Calculated properties

According to DFT (r2SCAN), Na5P3O10 [No. 15] has a formation energy of -2.41 eV/atom. Experiment gives it a formation enthalpy of -1054 kcal/mol (form II, 298 K).

At the DFT (r2SCAN) level, LaIrSi [P213] shows a volume of 22.0 Å³/atom. In experiments on LaIrSi (P213), the volume is 21.47 Å³/atom (diffraction).